First-principles data

r²SCAN predicts that Co4VSi5 (P3m1) has a ρ_calc of 5.589 g/cc, an average nearest-neighbour interatomic distance of 2.291 Å, an a of 3.628 Å, a unit-cell edge length c of 11.13 Å and a mean Co-site bond distance (CN = 8) of 2.339 Å. HISS predicts that hcp Co (P63/mmc) (-2.4% axial strain in the [1-100] direction) has a computed E_gap of 0.00 eV. When unstrained Co (P63/mmc) is measured, the band gap is 0 eV (a metal, no gap). r²SCAN predicts that ZnNa2F4 (I4/mmm) has an effective mass of electrons of 0.54 mₑ. OFR2 gives RuAgCu2 (P2/m) (+3.6% biaxial strain in the (001) plane, other dimensions held) a DOS within ~0.2 eV of EF of 0.535 states/eV per atom, an average electron speed at the Fermi level of 4.398 10⁵ m/s, an elastic strain energy of 43.82 meV/atom and a mean in-plane normal stress in the tension-positive convention of 13.09 GPa. r²SCAN gives TaP (Cmcm) (under biaxial strain of -2% in the (001) plane) a power reflection coefficient at 589 nm of 51.31 %, a refractive index at 589 nm of 3.424, a 589 nm extinction coefficient of 2.925, a refractive index at 193 nm of 2.348 and a 193 nm extinction coefficient of 2.521. r²SCAN+rVV10 gives W2MoVTe8 (P3m1) a ΔHf of -0.22 eV per atom. r²SCAN predicts that ordered Hf0.5Ti0.5O2 (Cmmm) has a G_VRH of 115.8 GPa, a VRH Young's modulus of 298.6 GPa, a Voigt-Reuss-Hill Poisson ratio ν_VRH of 0.289, a polycrystalline longitudinal elastic wave velocity vl of 7.449 km/s and a polycrystalline transverse sound velocity of 4.056 km/s. r²SCAN+D3(BJ) gives Bi2Mg3S2Cl8 (C2/m) a mean atomic volume of 24.3 Å³ per atom. HSE06 predicts that Li4SrGe3 (P4/mmm) has a computed E_gap of 0.00 eV. rev-vdW-DF2 predicts that CdMgLi2F6 (P4/mmm) has a computed E_gap of 2.31 eV. MACE-MPA-0 (machine-learned potential) predicts that LaCa3Se4 (Cmmm) has a ΔHf of -1.99 eV per atom. HSE03 predicts that HgCd3SeS3 (Imm2) (remark: doubtful: it includes the strain energy of another functional's geometry) has a ΔE relative to the Amm2 configuration of 4.352 meV/atom. r²SCAN0 predicts that BeMnSe2 (P-4m2) (up-up-down spin configuration) has a net magnetization of 0.42 μ_B/atom. PBEsol gives Zn4SeSTe2 (I-4) a mean atomic volume of 24.2 Å³ per atom. PBEsol gives Lu2C2N4O (C2/c) a computed E_gap of 3.43 eV. r²SCAN+rVV10 predicts that SnTe2 (P-6m2) has a ΔHf of -0.04 eV per atom.